Simulation summary

[PBEsol+DMFT] Mn2SiV in #123, +3% biaxial strain in the (001) plane: long-time d-shell moment in the paramagnet (maximum over sites) = 0.445 μB, max. instantaneous d moment = 1.924 μB, quasi-particle mass in units of the bare band mass = 1.547
[HSE06] Ge2LaRu2Sr in #99, +2.25% shear strain between [100] and [001]: electronic density of states near the Fermi level (within about 0.2 eV) = 0.582 states/eV per atom, energy difference ΔE with respect to the unstrained lattice = 0.986 meV/atom, tangential stress = 0.612 GPa
[evGW0@r2SCAN] NbO4Sc in #65, -1.6% uniaxial strain along [100]: calculated bandgap = 3.9 eV; vs measured: unstrained NbO4Sc (monoclinic wolframite-type, P2/c): band gap 4.8 eV (powder, UV-vis diffuse reflectance)
[SevenNet-l3i5 (machine-learned potential)] CaAgAs in I41md: atomic volume = 25 Å3/atom; vs measured: CaAgAs (P-62m): volume 21.32 Å³/atom (diffraction)